Ba4N2HCl (space group R-3m) was studied in PBE0, where its theoretical Eg equals 2.7 eV. CuGa₂AsS₂ (space group I4̄m2) was studied in HSE06, where its theoretical Eg equals 1.1 eV. Within rSCAN, HfTaB₂ (space group Amm2) is found to have a theoretical Eg of 0.0 eV. K₂Na₂HgAs₂ (space group R3̄m) was studied in PBEsol, where its theoretical Eg equals 0.7 eV. MgSc2O4 (space group Cmcm) was studied in r2SCANh, where its theoretical Eg equals 4.3 eV. Within HSE06, In₂Ga₂Sb₃As (space group P3m1) is found to have a theoretical Eg of 0.0 eV. Within HISS, TaIr₂In (space group I4/mmm) is found to have a theoretical Eg of 0.0 eV. Mo2Si (space group I4/mcm) was studied in HSE06, where its theoretical Eg equals 0.0 eV. In the lab, unstrained KTaO3 (Pm-3m) shows a band gap of 3.5 eV (powder, diffuse reflectance). cubic KTaO₃ (+3.6% shear strain between [110] and [001]) was studied in r2SCAN0, where its theoretical Eg equals 4.5 eV. Mg₈Ni₃Rh (space group C2/m) was studied in PBEsol, where its theoretical Eg equals 0.0 eV. Within HSE06, Sc₂GaC MAX phase is found to have a theoretical Eg of 0.0 eV. When AgInTe2 (I-42d) is measured, the band gap is 1.0 eV. AgInTe₂ (space group C2/m) was studied in r²SCAN, where its theoretical Eg equals 0.0 eV. Within optB88-vdW, Cs2BaSrBi2 (space group P-4m2) is found to have a theoretical Eg of 0.6 eV. La₂CuSi (space group Pmmm) was studied in PBEsol, where its theoretical Eg equals 0.0 eV. Within HSE06, NbZn₂ (space group I4/mmm) is found to have a theoretical Eg of 0.0 eV. Experiment gives unstrained FeGe2 (I4/mcm) a band gap of 0 eV (metallic, no gap). Within r²SCAN, FeGe₂ (space group I4/mcm) (+2.4% biaxial strain in the (110) plane) is found to have a theoretical Eg of 0.0 eV. Within HSE06, Cd₂HfSnO₆ (space group R3) (+3% biaxial strain in the (0001) plane, other dimensions held) is found to have a theoretical Eg of 3.2 eV. Within HSE06, PbSiO₄ (space group Cmmm) is found to have a theoretical Eg of 1.7 eV. In experiments on Si0.5Ge0.5 (alloy, amorphous), the optical gap is 1.43 eV (film, hydrogenated a-Si,Ge:H, about 50 at.% Ge, magnetron sputtered, Tauc plot). zinc blende SiGe (+3.6% uniaxial strain along [001], other dimensions held) was studied in LDA, where its theoretical Eg equals 0.3 eV. Au₃Co₂NiO₆ (space group C2/m) was studied in HSE06 (remark: not the ground state), where its theoretical Eg equals 0.0 eV. Within HSE06, Ga2AlBP4 (space group Amm2) (-4.5% uniaxial strain along [010]) is found to have a theoretical Eg of 1.3 eV. TiPt₄Al (space group Cmmm) was studied in PBEsol, where its theoretical Eg equals 0.0 eV. KBrCl₂ (space group R3̄m) was studied in PBE0, where its theoretical Eg equals 4.4 eV. Within r²SCAN, BeZnSnSiAs₄ (space group I4̄) is found to have a theoretical Eg of 0.9 eV.